Calculated properties

formula & symmetry & case & lab value & functional & remark & result \\
\hline
monoclinic ordered W$_{0.5}$Mo$_{0.5}$Si$_{2}$ (100) surface & C2/m & 3.9 Å slab & - & DFT (PBEsol) & - & DOS within ~0.2 eV of E$_{F}$ 1.174 states/eV per atom \\
cubic Mg$_{3}$P$_{2}$ (magnesium phosphide) & Pn$\bar{3}$m & (111) slab, 13.8 Å slab & - & HSE06@PBE & - & electron affinity 2.6 eV \\
3R-tungsten disulfide & R3m & 2D sheet, N = 3 layers & WS2 (R3m): ionisation energy = 5.74 eV (film, 1 layer) & r²SCAN+D3(BJ) & doubtful & VBM depth below vacuum 5.4 eV \\
orthorhombic ordered Zr$_{0.25}$Ti$_{0.75}$O$_{2}$ & Cmmm & neutral V$_{\mathrm{Zr}}$, 48-site supercell & - & DFT-LDA & doubtful: the moment doesn't fit the electron count, so bands are partly filled on this k-mesh & total magnetic moment per cell 2.741 Bohr magnetons; maximum site-projected spin moment 0.248 Bohr magnetons \\
orthorhombic ordered Al$_{0.75}$In$_{0.25}$P$_{0.5}$As$_{0.5}$ & Fmm2 & - & - & GFN1-xTB (tight binding) & - & cell volume per atom 23 Å3/atom \\
AlSb & F-43m & (110) surface, 4.4 Å film & electron affinity = 3.6 eV (single crystal, (110) face, 300 K) & HSE06 hybrid DFT & - & electron affinity 3.5 eV \\
ordered BiSbSe$_{1.5}$Te$_{1.5}$ & - & neutral V$_{\mathrm{Se}}$ (next to 3 Bi and 3 Sb) in a sheet, 20-site supercell & - & DFT (PBE) & - & thickness between the outermost atoms 7.868 Å; avg. 1NN radial relaxation around the defect (+ outward, − inward) -0.021 Å; largest displacement magnitude among host-lattice atoms 0.603 Å \\
orthorhombic WC (tungsten carbide) & Immm & O$_{\mathrm{C}}$, biaxial ε$_{∥}$ = -1.5% on (110), doping level 1/16 & - & r2SCAN meta-GGA & - & DOS within ~0.4 eV of E$_{F}$ 0.487 states/eV per atom \\
orthorhombic Mg$_{2}$PdAg & Cmmm & Cd$_{\mathrm{Ag}}$, biaxial ε$_{∥}$ = +1.2% on (110), doping level 1/8 & - & PW91 & - & DOS within ~0.4 eV of E$_{F}$ 0.342 states/eV per atom \\
diamond cubic Si & Fd-3m & - & band gap = 1.09 eV (pure) & DFT (PBE) & - & calculated E$_{g}$ 0.6 eV \\
tetragonal MgPbO$_{2}$ & P4mm & 2D sheet, N = 4 layers & - & HSE06@PBE & - & calculated minimum direct band gap 2.578 eV \\
wurtzite AlN & P63mc & neutral N-on-Al antisite, 36-atom cell & - & PBE0@PBE & - & calculated ε(lowest unoccupied) − ε(highest occupied) 2.799 eV \\
hexagonal ordered Sn$_{0.5}$Ge$_{0.5}$ (10$\bar{1}$0) surface & P6$_{3}$mc & hydrogen-terminated film, 3.7 Å thick & - & DFT (PBEsol) & - & calculated E$_{g}$ 1.3 eV \\
PdCs2I6 & I4/mmm & (100) surface plane, t_film = 8.9 Å & - & HSE06@PBE & - & electron affinity 4.8 eV \\
Ag2GaAlS4 & I-4 & - & - & DFT (PBEsol) & - & unit cell dimension a 5.640 Å; c-axis lattice parameter 10.47 Å \\
hexagonal ZrN (zirconium nitride) & P6$_{3}$/mmc & (10$\bar{1}$0) slab, 11.1 Å slab & - & DFT (PBE) & - & surface energy σ 2.0 J/m2 \\
monoclinic FeTi$_{2}$S$_{4}$ (001) surface & C2/m & 15.2 Å slab & - & r2SCAN meta-GGA & - & DOS within ~0.2 eV of E$_{F}$ 0.441 states/eV per atom \\
orthorhombic TiSi (titanium monosilicide) & Cmmm & (100) slab, 5.4 Å slab & - & DFT (PBEsol) & - & DOS within ~0.2 eV of E$_{F}$ 0.891 states/eV per atom \\
Bi & - & (11-20) film, about 12 Å thick, with In for the outermost Bi & - & DFT (PBEsol) & - & DOS within ~0.2 eV of E$_{F}$ 0.596 states/eV per atom \\
LaAlO3 & I4/mcm & - & LaAlO3 (R-3c): band gap = 5.6 eV (single crystal, optical measurement) & DFT (PBE) & - & calculated E$_{g}$ 3.6 eV \\
rhombohedral Sb$_{2}$Te$_{3}$ (antimony telluride) & R$\bar{3}$m & 2D sheet, N = 2 layers & - & HSE06+D3(BJ) & - & VBM depth below vacuum 4.9 eV \\
GaAl2PAs2 & Imm2 & - & - & MACE-MPA-0+D3(BJ) (machine-learned potential) & - & cell volume per atom 22 Å3/atom \\
tetragonal silver gallium sulfide & - & - & formation enthalpy = -302.8 kJ/mol (298 K, EMF) & rev-vdW-DF2 & doubtful: it includes the strain energy of another functional's geometry & formation energy from the elements -0.6 eV atom⁻¹ \\
zincblende aluminum phosphide (110) surface & F$\bar{4}$3m & 13.6 Å slab & - & r2SCAN meta-GGA & - & VBM depth below vacuum 6.0 eV \\
Ge2BiSbTe5 & Cm & neutral Sb-on-Bi antisite, 36-atom cell, from the pure elements & - & PET-OMAD-S (machine-learned potential) & - & E$_{f}$ 0.2 eV \\
delafossite AgRhO2 & R-3m & - & band gap = 1.7 eV (powder, diffuse reflectance) & HSE06 hybrid DFT & - & calculated E$_{g}$ 2.1 eV \\
Sr2HfZrN4 & C2/m & (010) surface, 8.3 Å film & - & DFT-LDA & - & calculated E$_{g}$ 0.3 eV \\
ordered MoSe$_{1.75}$S$_{0.25}$ & - & neutral V$_{\mathrm{Se}}$ (site 1 of 3) in a sheet, 36-site supercell & - & DFT (PBE) & doubtful & VBM depth below vacuum 5.3 eV \\
orthorhombic Ta$_{2}$O$_{5}$ (tantalum pentoxide) & Cmmm & Nb$_{\mathrm{Ta}}$, sublattice concentration 1/8 & undoped Ta2O5 (phase not stated): band gap = 4.0 eV & HSE06@PBE & - & calculated largest energy gap near the Fermi level 3.852 eV; calculated ε(lowest unoccupied) − ε(highest occupied) 3.852 eV \\
Hf3Si2 & P4/mbm & (100) surface, 14.0 Å film & - & r²SCAN+rVV10 & - & E$_{vac}$ − E$_{F}$ 4.0 eV \\
NbWS3Se & P3m1 & neutral S-on-W antisite, 24-atom cell & - & DFT (PBE) & - & DOS within ~0.4 eV of E$_{F}$ 0.493 states/eV per atom \\
rhombohedral ordered YIn$_{0.5}$Al$_{0.5}$O$_{3}$ & R3 & - & - & HSE06 hybrid DFT & - & calculated E$_{g}$ 5.0 eV \\